Computed values

Formula	Symmetry	System	Functional	Result	lab value
orthorhombic TaNbCN	Pmm2	+2.4% biaxial strain in the (010) plane	PBEsol	lattice constant a 2.920 Å; lattice constant b 2.937 Å; lattice constant c 5.284 Å; density 10.99 g/cm³; mean distance to the nearest neighbour 2.248 Å; shortest distance from N to its first shell of neighbours 2.247 Å	-
A15 Nb₃Pt	Pm3̄n	at 4 GPa	PBEsol	lattice constant a 5.097 Å; density 11.88 g/cm³; mean distance to the nearest neighbour 2.624 Å; shortest distance from Pt to its first shell of neighbours 2.849 Å; longest distance from Pt to its first shell of neighbours 2.849 Å; change in volume -1.710 %	Nb3Pt (A15, Pm-3n) at ambient pressure: a = 5.155 Å; Nb3Pt (Pm-3n) at ambient pressure: density = 11.5 g/cm³
cubic AlLaO3	Pm-3m	-	r2SCAN	lattice constant a 3.787 Å; density 6.539 g/cm³; mean distance to the nearest neighbour 2.050 Å; shortest distance from La to its first shell of neighbours 2.678 Å; longest distance from La to its first shell of neighbours 2.678 Å	a = 3.79 Å (perovskite, cubic perovskite cell); AlLaO3 (rhombohedral perovskite, R-3c): density = 6.51 g/cm³
TiTaNbC3	I4mm	-	r2SCAN	lattice constant a 3.137 Å; lattice constant c 13.28 Å; density 9.091 g/cm³; mean distance to the nearest neighbour 2.175 Å; shortest distance from C to its first shell of neighbours 2.160 Å; longest distance from C to its first shell of neighbours 2.297 Å	-
monoclinic Be₂NiZnAl₂	Pm	at 8 GPa	PBE	lattice constant a 5.427 Å; lattice constant b 4.756 Å; lattice constant c 6.262 Å; density 4.406 g/cm³; mean distance to the nearest neighbour 2.234 Å; shortest distance from Ni to its first shell of neighbours 2.215 Å	-
stannite Cu2ZnGeS4	I-42m	-	PBEsol	lattice constant a 5.257 Å; lattice constant c 10.54 Å; density 4.486 g/cm³; mean distance to the nearest neighbour 2.268 Å	a = 5.342, c = 10.513 Å (stannite, 300 K), density = 4.354 g/cm³ (stannite, 300 K, X-ray)
orthorhombic Ga₄As₃Sb	Pmm2	-	PBEsol	lattice constant a 4.087 Å; lattice constant b 8.186 Å; lattice constant c 5.756 Å; density 5.392 g/cm³; mean distance to the nearest neighbour 2.475 Å	-
Nd9Mo4Fe	P63/mmc	-	PBE	lattice constant a 9.785 Å; lattice constant c 8.855 Å	-
rhombohedral Li₈HfO₆	R3̄	+2% uniaxial strain along [0001]	PBE	lattice constant a 5.468 Å; lattice constant c 15.79 Å; density 4.021 g/cm³; mean distance to the nearest neighbour 1.944 Å; shortest distance from Li to its first shell of neighbours 1.897 Å; longest distance from Li to its first shell of neighbours 2.143 Å	-
Mo3Ru3P2	Pm	at 6 GPa	PBEsol	lattice constant a 4.996 Å; lattice constant b 2.927 Å; density 9.890 g/cm³; mean distance to the nearest neighbour 2.415 Å; shortest distance from Ru to its first shell of neighbours 2.296 Å; longest distance from Ru to its first shell of neighbours 2.927 Å	-
hexagonal SrCo₂Al₉	P6/mmm	-	PBE	lattice constant a 7.905 Å; lattice constant c 3.911 Å	a = 7.899, c = 3.916 Å (powder XRD)
monoclinic NbSnSe₂Te₂	P2/m	-	PBE+D3(BJ)	lattice constant a 6.118 Å; lattice constant b 3.674 Å; lattice constant c 7.057 Å; density 6.540 g/cm³; mean distance to the nearest neighbour 2.686 Å; β of the conventional cell 90.24 °	-